PBEsol run on pyrite-type lead(IV) oxide (Pa-3), +3% axial strain in the [001] direction finished: energy relative to the unstrained structure = 4.670 meV per atom, uniaxial tensile stress (negative in compression) = 3.970 GPa
AK13 run on orthorhombic lead monoxide, +2% axial strain in the [010] direction finished: strong-absorption edge at α = 10 × 10⁴ cm⁻¹ = 3.539 eV, R(589 nm) = 17.63 %, index of refraction n for 589 nm light = 2.447, k (589 nm) = 0.000, index of refraction n for 193 nm light = 2.062, k (193 nm) = 1.468 [lab value: unstrained PbO (Pbcm): refractive index 2.61 (mineral optics)]
r²SCAN+D3(BJ) run on rhombohedral UO2Cl2 (uranyl chloride) (R-3m) finished: calculated VBM–CBM gap = 2.46 eV
r2SCAN run on Ag3AsSe3 (R3c) finished: calculated lowest direct band-gap energy E_dir = 1.437 eV
HSE06 run on monoclinic PrVOSe2 (C2/m), ε_biax = -1.5% in the (001) plane finished: net spin moment = 0.80 μ_B/atom
optPBE-vdW run on Pu2O2S (P-3m1) finished: net spin moment = 2.00 μ_B/atom
HISS run on Ca4SbBr5 (C2/m), +3% uniaxial strain along [010] finished: calculated lowest direct band-gap energy E_dir = 2.667 eV
MACE-MPA-0 (machine-learned potential) run on rhombohedral Ge2STe (R3m), ε_biax = +1.5% in the (0001) plane finished: energy relative to the unstrained structure = 1.822 meV per atom, mean in-plane stress (negative in compression) = 0.754 GPa
HISS run on trigonal Ba2Li6In (P-3m1) finished: average volume per atom = 29.5 A^3/atom
r²SCAN+D3(BJ)-ATM run on monoclinic C5H5ClIP (P21/m) (remark: doubtful) finished: electron effective mass m* = 2.46 m_0
PBEsol run on tetragonal CaCoRuGe2 (I-4m2), +0.8% axial strain in the [001] direction finished: average volume per atom = 16.9 A^3/atom
AM05 run on monoclinic LaAg2Zn (C2/c) finished: density of states N(E) averaged over approximately EF ± 0.2 eV = 0.492 states/eV per atom